GGA-PBEsol run on Fe2GeS2Se [Pc], -2.4% uniaxial strain along [001] (remark: doubtful) finished: mean electron effective mass = 1.28 m_e
LDA run on Li2CuO2 [Imm2] finished: density = 3.723 g/cm³, mean distance to the nearest neighbour = 1.907 Å; vs experiment: Li2CuO2 (Immm): density = 3.68 g/cm³ (single crystal, X-ray diffraction)
GGA-PBEsol run on beta-nickel monoaluminide, +1.6% biaxial strain parallel to (111) finished: density of states within about 0.2 eV of the Fermi level = 0.419 states/eV per atom, mean Fermi velocity = 7.288 10⁵ m/s, energy relative to the unstrained cell = 6.837 meV/atom, mean in-plane stress, positive in tension = 5.806 GPa
LDA run on tetragonal ordered AlSb₀.₅As₀.₅ [P-4m2] finished: hole mass (harmonic mean over directions) = 0.212 m_e, shear modulus (Hill average) = 33.98 GPa, Young's modulus (Hill average) = 86.70 GPa, elastic constant C11 = 117.2 GPa, elastic constant C12 = 28.35 GPa
GGA-PBE run on monoclinic Ge1 Si11 [Cm], +1.2% biaxial strain parallel to (001) finished: theoretical band gap = 0.44 eV
LAK run on hexagonal Ag1 In2 [P6/mmm] finished: mean Fermi velocity = 11.54 10⁵ m/s
r2SCAN+rVV10 run on Pd [Fm-3m] finished: volume = 14.8 Å³/atom; vs experiment: volume = 14.71 Å³/atom (diffraction)
RPBE run on rhombohedral F6 Li1 Rh1 [R-3] finished: net magnetic moment = 0.25 μB/atom
LAK run on rhombohedral Fe1 La2 Na1 O6 [R-3], -1% biaxial strain parallel to (11-20) finished: largest spin moment on one atom = 2.679 μB
GGA-PBEsol run on ZrTi2NbSi8 [Pmm2] finished: formation energy = -0.64 eV/atom
GGA-PBEsol run on trigonal Mg1 S2 Se1 Zn2 [P3m1] finished: formation energy = -0.99 eV/atom
MACE-MPA-0 (machine-learned potential) run on rhombohedral mercury(II) oxide (HgO) [R3m] finished: volume = 18.7 Å³/atom; vs experiment: HgO (Imm2): volume = 16.13 Å³/atom (diffraction)
GGA-PBEsol run on CsSnCl₂Br perovskite [P4/mmm], +3% (001) biaxial strain, out-of-plane dimension fixed (remark: doubtful) finished: energy relative to the unstrained cell = 12.47 meV/atom
GGA-PBE run on SnSi7 [Cm], on the lattice of GeSi7 finished: theoretical smallest direct gap = 0.422 eV
LDA run on SnGe2SeTe2 [P-3m1] finished: formation energy = -0.19 eV/atom
LDA run on orthorhombic Ag1 Br1 Cl1 In1 [Amm2], -0.5% strain applied along the [100] axis finished: theoretical smallest direct gap = 1.664 eV
MACE-MPA-0 (machine-learned potential) run on hexagonal N8 Si3 Zr3 [P-6] finished: shear modulus (Hill average) = 13.98 GPa, Young's modulus (Hill average) = 40.09 GPa, elastic constant C11 = 107.3 GPa, elastic constant C12 = 100.9 GPa, elastic constant C13 = 72.12 GPa, elastic constant C33 = 221.5 GPa
GGA-PBEsol run on CdSiAs2 [P3m1], at 2 GPa finished: theoretical band gap = 0.00 eV; vs experiment: CdSiAs2 (chalcopyrite, I-42d) at ambient pressure: band gap = 1.55 eV (at Γ)
GGA-PBE run on orthorhombic Ag5 Cu1 Ge2 [Pmm2] (remark: doubtful: it includes the strain energy of another functional's geometry) finished: formation energy = 0.12 eV/atom
LDA run on monoclinic Hf1 N2 O1 Si1 [Cc] finished: theoretical band gap = 3.63 eV
r2SCAN+rVV10 run on cubic zirconium monosilicide (ZrSi) [Fm-3m] finished: bulk modulus = 118 GPa
GGA-PBEsol run on tetragonal SiS2 [I-42d], -1.5% uniaxial strain along [100] finished: energy relative to the unstrained cell = 0.483 meV/atom, uniaxial stress, positive in tension = -0.472 GPa
rigid-ion Morse (force field) run on ZrO2 [P42/nmc], +1% uniaxial strain along [001] (remark: doubtful) finished: energy relative to the unstrained cell = 2.158 meV/atom, uniaxial stress, positive in tension = 6.263 GPa
GGA-PBE run on TiTa8AlC6 [P-6m2], -3% uniaxial strain along [11-20], other dimensions held finished: longest distance from Ti to its first shell of neighbours = 3.105 Å